Simulation summary

Calculations on a (110) film of InAs (about 9 Å thick, with P for the outermost As) with PBE yield an electron affinity of 4.2 eV.

Calculations on BNbO₄(1 1 0) [I4₁/amd, No. 141] (8.9 Å thick film) with HSE06@PBE yield an electron affinity of 4.4 eV.

With r2SCAN, we obtain for antifluorite Mg₂Sn(1 1 1) [Fm3̄m, No. 225] (11.8 Å thick film) an electron affinity of 3.0 eV.

With HSE06@PBE, we obtain for a nanosheet of γ-InSe (1-layer slab) an electron affinity of 4.1 eV. Measurements on InSe (layered, R3m) find an electron affinity of 4.45 eV (few layers).

With PBEsol, we obtain for Te₂Se(1 0 0) [C2, No. 5] (7.2 Å thick film) an electron affinity of 4.1 eV.

With HSE06@PBE, we obtain for a sheet of 1T-SnSe2 [P-3m1] (3 layers) an electron affinity of 5.1 eV. In the lab, SnSe2 (P-3m1) shows an electron affinity of 5.18 eV (n-type).

Calculations on M'-YTaO₄(0 1 0) [P2/c, No. 13] (10.8 Å thick film) with PBEsol yield an electron affinity of 3.5 eV.

With PBE, we obtain for the (100) surface of ZrO2 [P42/nmc] (9.0 Å film) an electron affinity of 2.1 eV. Experimentally, ZrO2 (phase not stated) has an electron affinity of 2.07 eV.